First-principles data

[r²SCAN] Hf6Co4Cu5Au in Amm2, -2.4% uniaxial strain along [001]: calculated energy band gap = 0.00 eV
[PET-OMat-S (machine-learned potential)] Be₄CdSnS₆ (beryllium cadmium tin sulfide) in P2/m (remark: doubtful: it relaxed to a cell whose proportions differ from the given one's by over 8%): volume per atom = 16.6 Å³ per atom
[r²SCAN] La3RuSn in Pm-3m: DOS near E_F (about ±0.2 eV) = 0.508 states/eV per atom
[r2SCAN+D3(BJ)] C₁₀H₈N₂ in P2₁/c, under uniaxial strain of +2% in the [001] direction: total energy per atom referenced to zero strain = 0.086 meV/atom, uniaxial normal stress (compression negative) = 0.171 GPa
[HSE06+D3] C₆H₃Cl₃ in C2/c, at 2 GPa: calculated energy band gap = 4.44 eV
[r²SCAN] SrFeRhAs₂ (strontium iron rhodium arsenide) in C2: DOS near E_F (about ±0.4 eV) = 0.446 states/eV per atom, configurational energy (I4̄m2 ordering taken as zero) = -27.15 meV/atom
[HSE06+D3(BJ)] VTiNbS₆ (vanadium titanium niobium sulfide) in Cm: magnetic moment per atom = 0.22 μ_B/atom
[optB88-vdW] Cu₇In intermetallic in Fm3̄m: DOS near E_F (about ±0.2 eV) = 0.234 states/eV per atom
[MACE-MPA-0+D3(BJ) (machine-learned potential)] AlSbSSe₃ in P1 (remark: doubtful: it relaxed to a cell whose proportions differ from the given one's by over 8%): lowest zone-centre optic mode frequency (negative when imaginary) = 44.23 cm-1
[rev-vdW-DF2] CsCl-type LaAs: DOS near E_F (about ±0.2 eV) = 0.491 states/eV per atom, Fermi-surface average of v_F = 3.439 10⁵ m/s
[DFT-LDA] SrB₂PtO₆ in R3̄, -2.4% biaxial strain parallel to (0001): harmonic mean of the directional hole effective masses = 2.010 m_e, total energy per atom referenced to zero strain = 8.733 meV/atom, mean in-plane stress (negative in compression) = -5.258 GPa
[GGA-PBEsol] In₄Ga₃P₅Sb₂ in R3m: volume per atom = 20.6 Å³ per atom
[r²SCAN] Co₂NiCu intermetallic in P4mm (remark: without LO-TO splitting): highest-frequency Γ mode without LO–TO splitting = 283 cm-1
[r²SCAN] MgNi₂ intermetallic in Pnma: bulk modulus = 128 GPa
[r2SCAN+rVV10] MnTe₂ (manganese telluride) in P6₃mc: theoretical density = 6.417 g cm⁻³, average nearest-neighbour interatomic distance = 2.712 Å, cell parameter a = 3.889 Å, lattice constant c = 12.26 Å, mean bond length between the Mn site and its 6 nearest neighbours = 2.713 Å; vs observed: MnTe2 (Pa-3): density = 6.15 g/cm³ (from lattice constant)
[evGW0@r2SCAN] CsLiZrF₆ (cesium lithium zirconium fluoride) in P312, +1.5% biaxial strain parallel to (0001): calculated direct band gap = 11.10 eV
[HSE] BaAlAsPO₈ in P3m1, under +3.6% shear between [11̄00] and [0001]: DOS near E_F (about ±0.4 eV) = 0.410 states/eV per atom, total energy per atom referenced to zero strain = 0.264 meV/atom, shear component of the stress tensor = 0.579 GPa
[GGA-PBEsol] CsCl-type ScRh: reflectivity at 589 nm = 51.04 %, k at 589 nm = 2.614, refractive index at 193 nm = 0.916
[PBEsol+DMFT] BaFeNiP₂O₈ in R3: calculated energy band gap = 4.20 eV
[GGA-PBEsol] CuAl2-type FeGe₂, under uniaxial strain of +1% in the [100] direction: magnetic moment per atom = 0.36 μ_B/atom
[DFT-LDA] MnAu₂Sn intermetallic in Fm3̄m, under uniaxial strain of +1.5% in the [111] direction: DOS near E_F (about ±0.2 eV) = 0.349 states/eV per atom, Fermi-surface average of v_F = 6.998 10⁵ m/s, near-E_F spin polarization = -31.93 %, largest single-site spin moment (m_max) = 3.669 μ_B, magnetocrystalline anisotropy energy (positive for an easy axis) = 0.034 meV/atom, magnetocrystalline anisotropy energy density (positive for an easy axis) = 0.315 MJ/m³
[PBEsol+DMFT] SrNiSn₃ intermetallic in I4mm: highest long-lived on-site d-electron moment in the paramagnetic (PM) phase = 0.042 μ_B, instantaneous d-shell moment (maximum over sites) = 0.936 μ_B, quasiparticle mass renormalization = 1.075
[GGA-PBEsol] ZrTi₂Si₂ (zirconium titanium silicide) in P4/mbm, under uniaxial strain of -1% in the [001] direction: volume per atom = 15.8 Å³ per atom
[HSE] ordered ZnSe₀.₁₂₅Te₀.₈₇₅ in R3m (remark: doubtful: it includes the strain energy of another functional's geometry): ΔE_f = -0.63 eV/atom
[r²SCAN] Zn₂SnSSe₂ in Imm2: ΔE_f = -0.47 eV/atom
[HSE] Li3NbS2Se2 in Cmm2, -1.6% biaxial strain in the (100) plane (remark: doubtful): electron effective mass = 1.64 m_e
[HSE06+D3] N in Cmcm, at 1.5 GPa: calculated direct band gap = 9.166 eV, harmonic mean of the directional hole effective masses = 4.229 m_e; vs observed: N2 (Pa-3): optical gap = 8.5 eV (film, 6 K, VUV absorption)
[HSE12s] Ta3Mo5 in Imm2, at 8 GPa: DOS near E_F (about ±0.2 eV) = 0.402 states/eV per atom
[GAM] Ge₂H₄O₂SSe in Pc, at 4 GPa: harmonic mean of the directional hole effective masses = 1.081 m_e
[MACE-MPA-0 (machine-learned potential)] TiCoGe in P-62m: bulk modulus = 181 GPa
[CHGNet 0.3.0 (machine-learned potential)] BaHfAs₂O₈ in P3̄m1: elastic constant C44 = 21.43 GPa, Poisson's ratio (Hill) = 0.420, longitudinal wave velocity of the polycrystalline aggregate = 3.709 km s⁻¹, v_t (polycrystal) = 1.377 km s⁻¹, θ_D from elastic constants = 180.7 K
[GGA-PBEsol] Sr2AgGa in R3m: volume per atom = 34.4 Å³ per atom